DFT results

compound & symmetry & system & functional & remark & result & measured \\
\hline
CsCOF3 & P21/c & neutral F vacancy (2-fold site), periodic cell with 24 atoms & AM05 & - & total spin magnetic moment of the cell 1 μ_B; largest atomic spin magnetic moment 0.594 μ_B & - \\
L12 Ni3Ge(311) surface & Pm-3m & slab thickness = 5.3 Å & BEEF-vdW & doubtful: it includes the strain energy of another functional's geometry & specific surface energy 1.95 J/m^2 & - \\
RbInP & C2/m & (010) surface, 6.2 Å film & optB88-vdW & doubtful: it includes the strain energy of another functional's geometry & specific surface energy 0.59 J/m^2 & - \\
PtZr2Ge & P21/m & - & HSE06 hybrid DFT & doubtful: it includes the strain energy of another functional's geometry & enthalpy of formation -1.06 eV per atom & - \\
NiAs-type AlAs & P63/mmc & Zr substituting for Al, 1 in 18 & r2SCAN meta-GGA & - & substitutional energy -1.60 eV & - \\
Al5GaAs5Sb & Pm & neutral As vacancy (site 4 of 5), vs. pure elements, 48 atoms/cell & LAK & doubtful: it includes the strain energy of another functional's geometry & formation enthalpy 4.49 eV & - \\
Pt5Se8Te2 & P-3m1 & neutral Pt interstitial, 45-atom cell, from the pure elements & TM & doubtful: it includes the strain energy of another functional's geometry & formation enthalpy 1.27 eV & - \\
Sn2Pb3Se5(001) surface & Immm & slab thickness = 10.7 Å & HSE06 hybrid DFT & - & average nearest-neighbour interatomic distance 2.918 Å; film thickness (nucleus to nucleus) 8.569 Å; smallest interatomic separation 2.850 Å & - \\
monoclinic Lu2O3 & C2/m & O-site S (site 2 of 5), 1 of 18 replaced & DFT (PBEsol) & - & substitutional energy 4.07 eV & - \\
GaNb4Sb2 & I4/mcm & - & r2SCAN meta-GGA & - & V/N 19.5 Å³/atom & - \\
Pd2ErSi2 & I4/mmm & - & DFT (PBEsol) & - & unit-cell edge length a 4.091 Å; unit cell dimension c 9.930 Å; density 8.716 g/cm^3; average nearest-neighbour interatomic distance 2.525 Å; smallest interatomic separation 2.318 Å & a = 4.072, c = 9.855 Å (diffraction) \\
Al4GeSiO10 & Amm2 & - & HSE06 hybrid DFT & - & theoretical largest eigenvalue gap in the neighborhood of the Fermi level 6.503 eV; theoretical E_LUMO − E_HOMO 6.503 eV & - \\
Bi2O2Se & I4/mmm & Se-site Te, doped with 7.69% tellurium & r2SCAN meta-GGA & - & theoretical largest eigenvalue gap in the neighborhood of the Fermi level 0.759 eV; theoretical E_LUMO − E_HOMO 0.759 eV & - \\
Sc3Ir2In3 & P-62m & - & HISS & - & near-Fermi-level density of states (DOS, window half-width ≈ 0.2 eV) 0.544 states/eV per atom & - \\
Rh2B & Pnnm & - & OFR2 & - & near-Fermi-level density of states (DOS, window half-width ≈ 0.2 eV) 0.851 states/eV per atom & - \\
Pd5Sc4Ca(110) surface & P4/mmm & slab thickness = 4.7 Å & DFT-LDA & - & near-Fermi-level density of states (DOS, window half-width ≈ 0.2 eV) 0.654 states/eV per atom & - \\